Computed values

When Ca2RuBiO6 (C2/m) is calculated with PET-OMat-S (machine-learned potential), the frequency of the lowest Γ-point optical mode (negative values denote imaginary frequencies) is 36.14 1/cm.
We ran PBEsol+SOC on NaCl-type NpS and found that its maximum local spin moment is 2.849 μ_B and its maximum absolute m_orb over all atomic sites is 2.690 μ_B. As measured, NpS (Fm-3m) has an ordered moment of 0.7 μB (for Np).
We ran r2SCAN on Ta2W6NbMo (Amm2) and found that its a-axis lattice constant is 3.196 Å, its lattice constant b is 4.530 Å, its cell length c is 22.64 Å, its ρ is 16.76 g/cm^3 and its average nearest-neighbour interatomic distance is 2.748 Å.
We ran SCAN0 on AuCd2GaS4 (I-42m) and found that its computed electronic band gap is 2.23 eV.
We ran HSE06 on NaLiBeGeSe4 (I-4) (ε_[001] = -0.5%, uniaxial) and found that its a-axis lattice constant is 6.224 Å, its cell length c is 9.529 Å, its ρ is 3.846 g/cm^3, its average nearest-neighbour interatomic distance is 2.385 Å, its d_min(Se–first shell) is 2.248 Å and its distance from selenium to the furthest atom in its first coordination sphere is 2.831 Å.
When Pb2NbSnO6 (P4/mmm) is calculated with r2SCAN+rVV10, the computed electronic band gap is 0.00 eV.
We ran MS-B86bl on CoPd2 (Immm) ((001) plane strained biaxially by +2.25%, remaining dimensions unchanged) and found that its total magnetic moment per atom is 0.90 μB/atom.
We ran r2SCAN on WCo2Ni (P4/mmm) and found that its ΔH_f is 0.12 eV per atom.
We ran HSE06 on HfTi7N8O4 (Imm2) and found that its computed minimum direct energy gap is 1.814 eV.
When Sr3Mg4La (P4/mmm) is calculated with PET-OMat-S (machine-learned potential), the compression modulus is 22 GPa.
We ran PBEsol on Ta2Nb5 (I4/mmm) (+2% biaxial strain in the (001) plane) and found that its computed electronic band gap is 0.00 eV.
We ran PET-OMAD-S (machine-learned potential) on Cd4MgSTe4 (Cm) (remark: without LO-TO splitting) and found that its highest Γ-point phonon frequency is 324 1/cm.
We ran LDA on Ca2GeO4 (Ama2) and found that its m_e* is 0.42 m_e.
We ran HSE06+D3(BJ) on C4H6I2N2Zn (Cmcm) (external pressure of 0.5 GPa) and found that its computed minimum direct energy gap is 5.000 eV.
We ran HSE06 on IrNi7Ge4 (P-3m1) and found that its mean density of states in a window of roughly ±0.4 eV centred on E_F is 0.371 states/eV per atom.
We ran SevenNet-l3i5 (machine-learned potential) on Cr4TiSe8 (P-3m1) and found that its ΔH_f is -0.67 eV per atom.
When C5H13Cl3N2Zn (P21) is calculated with PBEsol+SOC, the computed minimum direct energy gap is 5.048 eV.
We ran MACE-MPA-0 (machine-learned potential) on VCrGaC (P3m1) (P3m1 atomic arrangement with 17% mixed pairs) and found that its configurational energy (P63mc ordering taken as zero) is -7.503 meV/atom.
We ran OFR2 on TaTe2 (Pa-3) (remark: doubtful: it includes the strain energy of another functional's geometry) and found that its relative energy (octahedral 1T polymorph taken as zero) is 376.7 meV/atom.
We ran GFN1-xTB (tight binding) on SiC (P-3m1) and found that its frequency of the lowest Γ-point optical mode (negative values denote imaginary frequencies) is 160.5 1/cm.
We ran PBEsol on Cu3FePdNi3 (P4mm) and found that its ρ is 9.629 g/cm^3, its average nearest-neighbour interatomic distance is 2.468 Å, its a-axis lattice constant is 2.576 Å, its cell length c is 13.74 Å and its mean distance d_avg of the 12 nearest atoms from the Cu site is 2.522 Å.
When Ti8Ge (I4/mmm) (ε_[110] = +2%, uniaxial) is calculated with r2SCAN, the a-axis lattice constant is 8.800 Å, the cell length c is 3.915 Å, the ρ is 4.993 g/cm^3, the average nearest-neighbour interatomic distance is 2.820 Å, the d_min(Ge–first shell) is 2.800 Å and the distance from germanium to the furthest atom in its first coordination sphere is 2.921 Å.
When PbZrO3 (R-3) (+0.5% uniaxial strain along [0001]) is calculated with SevenNet-0 (machine-learned potential), the total energy per atom referenced to zero strain is 0.018 meV/atom and the uniaxial tensile stress (negative in compression) is 0.059 GPa.
When Na2Zn2GeSn (P-6m2) (on the lattice of Sr2Zn2GeSn) is calculated with PET-OMat-S (machine-learned potential), the c11 is 45.29 GPa, the c12 is 22.22 GPa, the c13 is 14.25 GPa, the c33 is -0.37 GPa and the c44 is 4.89 GPa.